Simulation summary

- ScIn2GaN4 [Pmm2]: SevenNet-0 (machine-learned potential) V/N 12.0 Å3/atom
- rutile SnO2 [P42/mnm], -3% uniaxial strain along [001]: r2SCAN V/N 12.0 Å3/atom; vs measured: unstrained SnO2 (P42/mnm): volume 11.92 Å³/atom (diffraction)
- TlPbRbBr6 [P312, no. 149]: r2SCAN V/N 40.5 Å3/atom
- PbO2 (lead dioxide) [Pnnm, no. 58], at 4.5 GPa: HISS V/N 13.1 Å3/atom; vs measured: PbO2 (P42/mnm) at ambient pressure: volume 13.88 Å³/atom (diffraction)
- GaIn3N2SbAs [Cm, no. 8]: r2SCAN V/N 21.0 Å3/atom
- Cd3CoO4 [Pmmm, no. 47]: r2SCAN V/N 12.2 Å3/atom
- CdK2Te2 [Ibam, no. 72]: r2SCAN V/N 38.5 Å3/atom
- ZnCsSb [P-6m2, no. 187]: r2SCAN V/N 36.5 Å3/atom
- HfZrTiSe6 [P312], at 0.5 GPa: rVV10 V/N 24.5 Å3/atom
- TaO (tantalum monoxide) [P4/nmm, no. 129]: r2SCAN V/N 11.5 Å3/atom; vs measured: TaO (Fm-3m): volume 10.81 Å³/atom (diffraction)
- ZnCdMg2Se4 [Cm, no. 8]: r2SCAN V/N 26.0 Å3/atom
- Ga3BiTe6 [R3m, no. 160]: rVV10 V/N 30.0 Å3/atom